Computed values

Cs2Au2Br5Cl (Fmm2), (001)-plane biaxial strain: +3% by PBE → unit-cell parameter a 11.46 Å, unit-cell edge length b 12.11 Å, lattice constant c 11.01 Å, density 4.757 g/cc, mean nearest-neighbour distance 2.757 Å, shortest Cs–neighbor distance in the first coordination shell 4.008 Å
wurtzite aluminum monophosphide, at a pressure of 8 GPa by LDA → min. optical phonon freq. at Γ (imag. as negative) 82.07 cm⁻¹, direction-averaged optical dielectric constant 8.407, n_∞ (orientational average) 2.900, birefringence n_∥ − n_⊥ relative to the optic axis 0.068 [experiment: AlP (cubic, F-43m) at ambient pressure: electronic permittivity = 7.4; AlP (zinc-blende, F-43m) at ambient pressure: refractive index = 2.99 (at 500 nm)]
NbCoSi2 (Pmmm), on the lattice of HfCoSi2 by PBEsol → N(E) within ~0.2 eV of E_F 0.752 states/eV per atom, average v_F 2.827 10⁵ m/s, maximum spin magnetic moment on a single atom 0.000 Bohr magnetons
BiAlSe3 (R3c) by PBE0 → computed minimum direct band gap 2.374 eV
VReSe4 (P-6m2) by PBE+D3(BJ) → ΔE_f -0.4 eV atom⁻¹
TiSiC2 (P3m1), P3m1 chemical order, 38% hetero-pairs by MACE-MPA-0 (machine-learned potential) → K_0 158 GPa
SrMg2P2 (P-3m1) by PBEsol+D3(BJ) → computed energy band gap 1.4 eV
gallium monosulfide (GaS), sheet by PBEsol → min. optical phonon freq. at Γ (imag. as negative) 68.86 cm⁻¹
zirconium titanate (ZrTiO4) (Pmn2_1), shear strain of +4.5% between the [100] and [010] directions by PBEsol → conduction-band effective mass 0.93 m_0
manganous sulfide (MnS) (P6_3mc), at a pressure of 2 GPa by PBE (remark: doubtful) → N(E) within ~0.2 eV of E_F 0.785 states/eV per atom, average v_F 2.395 10⁵ m/s, enthalpy relative to the NiAs-type phase 170.0 meV atom⁻¹
B2 AlRu by revTPSS → computed energy band gap 0.0 eV [experiment: band gap = 0 eV (metallic, no gap)]
Hg4SeTe3 (R3m), -0.5% [0001] uniaxial strain by MACE-MPA-0+D3(BJ) (machine-learned potential) → volume per atom 34 Å³/atom
scandium sesquioxide (Sc2O3) (C2/m) by PBE (remark: doubtful: it includes the strain energy of another functional's geometry) → ΔE (vs. Pna21 phase) -6.66 meV atom⁻¹
NbMoSe2Te2 (P-6m2) by r2SCAN (remark: doubtful: the average over energy may be far from the value at the Fermi level itself, and can even change the other way) → N(E) within ~0.2 eV of E_F 0.793 states/eV per atom
HfZr3O8 (Amm2), -0.5% biaxial strain in the (001) plane by PBE → volume per atom 11 Å³/atom
Al4P3As (I-42m) by LDA → hole conductivity effective mass (directional harmonic mean) 0.317 m_0, Hill shear modulus 47.71 GPa, E_Hill 120.6 GPa, elastic tensor component C11 128.2 GPa, elastic tensor component C12 63.37 GPa